Computed values

| Formula | Symmetry | Case | Theory | Result | lab value |
|---|---|---|---|---|---|
| HfMoMn | Imma | - | r²SCAN | site magnetic moment (max.) 2.53 μB; magnetisation μ0M 0.00 T; magnitude of the spin polarisation P at the Fermi energy 0.00 %; energy of the lowest non-ferromagnetic order relative to the ferromagnetic state -64 meV per magnetic atom | - |
| rhombohedral NaSbF6 | R-3 | - | r²SCAN+rVV10 | V/N 14.0 Å3/atom | NaSbF6 (Fm-3m): volume 17.13 Å³/atom (diffraction) |
| ZnGeF4 | I-4 | - | r²SCAN | ρ 4.07 g/cm³; cohesion energy 3.86 eV/atom | - |
| orthorhombic Mn3N | Amm2 | - | r²SCAN | E_form -0.32 eV/atom | Mn3N (phase not stated): formation enthalpy -31.2 kcal/mol, or -0.338 eV/atom (298 K) |
| rhombohedral Na3LiFe4O12 | R3 | - | r²SCAN | ρ 3.87 g/cm³; E_hull (compound itself excluded from the hull) 13 meV/atom; cohesion energy 4.38 eV/atom | - |
| Mn2CrTe3 | Ibam | - | r²SCAN | site magnetic moment (max.) 4.31 μB; magnetisation μ0M 0.00 T; energy of the lowest non-ferromagnetic order relative to the ferromagnetic state -97 meV per magnetic atom | - |
| tetragonal ZnIr2W2O10 | P4_2/mnm | - | B3LYP | calculated minimum vertical gap between the valence and conduction bands 2.38 eV; calculated electronic band gap Eg with SOC included 1.99 eV; ρ 9.63 g/cm³; E_hull (compound itself excluded from the hull) 111 meV/atom | - |
| cubic WTc2Si | Fm-3m | - | r²SCAN | V/N 14.0 Å3/atom | - |
| Co3MnSe4 | Cm | - | r²SCAN+rVV10 | site magnetic moment (max.) 4.29 μB; magnetisation μ0M 0.14 T | - |
| tetragonal CaCo4N4 | I4/m | (110) surface | r²SCAN | E_vac − EF 1.95 eV | - |
| NiGe2O5 | P-1 | - | r²SCAN+U | ρ 5.64 g/cm³; E_hull (compound itself excluded from the hull) 47 meV/atom | - |
| monoclinic Cu2TiO5 | P2_1/m | - | r²SCAN | site magnetic moment (max.) 0.67 μB; magnetisation μ0M 0.00 T; energy of the lowest non-ferromagnetic order relative to the ferromagnetic state -23 meV per magnetic atom | - |
| Mn5Si3-type Cr5Si3 | - | (10-11) surface | r²SCAN | γ_surf 2.18 J/m² | - |
| Cu3SiO4 | I-42m | - | r²SCAN+U | site magnetic moment (max.) 0.55 μB; magnetisation μ0M 0.00 T; energy of the lowest non-ferromagnetic order relative to the ferromagnetic state -4 meV per magnetic atom | - |
| monoclinic ErMo3 | P2_1/m | - | r²SCAN | V/N 19.1 Å3/atom | - |
| rhombohedral PbZrO3 | R3c | - | AFQMC on cohesion (against r²SCAN) | cohesive energy correction ΔE_coh from AFQMC 0.17 eV/atom | - |
| naquite (FeSi) | - | - | r²SCAN | E_form -0.28 eV/atom | formation enthalpy -19 kcal/mol (298 K) |
| Mg3TiO5 | Cmme | - | r²SCAN | V/N 10.3 Å3/atom | - |
| GeSb4Te6S | P-3m1 | - | rev-vdW-DF2 | V/N 30.5 Å3/atom | - |
| YMn2Co | P2/c | - | r²SCAN | ρ 6.33 g/cm³; E_hull (compound itself excluded from the hull) 95 meV/atom; cohesion energy 3.90 eV/atom; electronic density of states at the Fermi level N(EF) 0.73 per eV per atom | - |
| monoclinic Sr2ZnI6 | P2_1/c | - | r²SCAN | E_form -1.54 eV/atom | - |
| tetragonal V3Cr2GaSn2 | I4/m | - | r²SCAN | rigidity modulus 63 GPa; elastic modulus 157 GPa | - |
| Fe5SiB2 | I4/mcm | (112) surface | r²SCAN | γ_surf 2.39 J/m² | - |
| orthorhombic Ti6MnGe | Pmna | - | r²SCAN | ρ 5.32 g/cm³; E_hull (compound itself excluded from the hull) 34 meV/atom; cohesion energy 4.65 eV/atom; electronic density of states at the Fermi level N(EF) 1.08 per eV per atom | - |